Simulation summary

formula; space group; case; experimental value; theory; remark; result
tetragonal SrHfSb₂Se₂; P4mm; -; -; r²SCAN; -; atomic volume 25.8 Å^3/atom
trigonal ErAl₂Ge₂; P-3m1; -; -; PBE; -; net magnetization 0.46 μB/atom
hexagonal Co₂PBr; P-6m2; -; -; rev-vdW-DF2; -; ΔHf 0.12 eV per atom
orthorhombic NbMoRuCo; Pmmm; +1% biaxial strain in the (100) plane; -; PBEsol; -; "near-Fermi-level density of states (DOS, window half-width ≈ 0.2 eV) 1.061 states/eV per atom; average band velocity magnitude at EF 4.438 10⁵ m/s; E_strain 2.138 meV atom⁻¹; average in-plane stress (σxx + σyy)/2 (tensile > 0) 2.675 GPa"
wurtzite AlN; P6₃mc; +2.4% biaxial strain in the (11-20) plane; unstrained AlN (P63mc): band gap 6.1 eV (direct); PBE0@PBE; -; calculated minimum direct band gap 5.870 eV
WMoO₆; -; freestanding sheet, +0.8% biaxial strain in its plane; -; PBEsol; -; thickness between the outermost atoms 6.233 angstrom
monoclinic HfSnTi₂O₈; P2; -; -; HSE06; -; calculated minimum direct band gap 4.748 eV
BaAl4Si3; P4/mmm; on the lattice of BaMg4Si3; -; SevenNet-l3i5 (machine-learned potential); -; "elastic constant C44 5.69 GPa; VRH Poisson's ratio 0.356; longitudinal wave speed cL in a polycrystal 3.230 km s⁻¹; polycrystalline shear wave velocity 1.528 km s⁻¹; Debye temperature from elastic constants 179.8 K"
trigonal InAl₂BP₄; P3m1; +1.5% uniaxial strain along [0001]; -; PBEsol; -; "E_strain 2.556 meV atom⁻¹; uniaxial normal stress (compression negative) 2.862 GPa"
orthorhombic SnGeSi; Imm2; -1.6% biaxial strain in the (100) plane; -; PBEsol; -; "near-Fermi-level density of states (DOS, window half-width ≈ 0.2 eV) 0.075 states/eV per atom; E_strain 5.562 meV atom⁻¹; average in-plane stress (σxx + σyy)/2 (tensile > 0) -2.206 GPa"
monoclinic ZrO₂; P2₁/c; -; band gap 5.5 eV; rVV10; -; calculated band-gap energy 3.64 eV
orthorhombic Ca₂CuGe; Amm2; -; -; PET-OMat-S (machine-learned potential); -; "arithmetic mean of the Voigt and Reuss shear moduli 19.79 GPa; VRH Young's modulus 51.15 GPa; VRH Poisson's ratio 0.292; longitudinal wave speed cL in a polycrystal 4.327 km s⁻¹; polycrystalline shear wave velocity 2.345 km s⁻¹; Debye temperature from elastic constants 266.6 K"
SnSi5C4Ge2; P3m1; -1% uniaxial strain along [1-100]; -; PET-OMat-S (machine-learned potential); -; "E_strain 0.738 meV atom⁻¹; uniaxial normal stress (compression negative) -1.424 GPa"
Mo₂SSe₃; -; freestanding sheet, +2% uniaxial strain along a shortest lattice vector; -; GFN1-xTB (tight binding); -; lowest zone-center optical phonon frequency (negative if imaginary) 89.10 cm^-1
CrBr3; -; sheet, +0.5% biaxial strain in its plane; -; optB86b-vdW; -; electron affinity (EA) 4.85 eV
fcc Fe; Fm-3m; -; Fe (fcc, Fm-3m): saturation moment per atom 2.5 μB (film, metastable fcc, epitaxial, high-spin, lattice constant 3.65 A); PBEsol; not the ground state; net magnetization 0.00 μB/atom
Na2CrI6O18; P-1; -; -; PBE+U; -; "unit cell dimension a 7.417 angstrom; b 7.469 angstrom; cell length c 7.561 angstrom"
MoS₂; -; freestanding sheet, +0.5% uniaxial strain along a shortest lattice vector; -; PBE; -; "average nearest-neighbor distance 2.411 angstrom; thickness between the outermost atoms 3.122 angstrom; minimum first-shell distance around S 2.411 angstrom; longest S bond length in the first coordination shell 2.415 angstrom; in-plane strain perpendicular to the loading direction -0.124 %"
monoclinic KFeTe₂; C2/c; -; -; PBEsol; -; "ρ_calc 4.744 g/cm^3; average nearest-neighbor distance 2.748 angstrom; unit cell dimension a 7.461 angstrom; b 12.33 angstrom; cell length c 5.814 angstrom; conventional unit-cell parameter β 113.5 deg"
tetragonal ZrOS; -; +1% biaxial strain in the (001) plane; -; PBE; doubtful; static εr 24.1
tetragonal BaSrTi₂O₆; P4/mmm; -; Ba0.5Sr0.5TiO3 (alloy, Pm-3m): optical gap 3.05 eV (film, spin-coated at 5500 rpm on Si, annealed at 850 C, Tauc plot from reflectance); TASK; -; calculated band-gap energy 2.59 eV
AlCl₃; -; freestanding sheet; -; PW91; -; electron affinity (EA) 2.49 eV
monoclinic HfNb₂TiSi₈; Cm; -; -; r²SCAN; -; ⟨dNN⟩ (Nb site, 10-fold coordination) 2.716 angstrom
SnGe9; Cm; -; Ge0.9Sn0.1 (alloy, Fd-3m): smallest direct gap 0.53 eV (film, 59 nm, 82 K, photovoltage spectroscopy); PBE; -; calculated band-gap energy 0.00 eV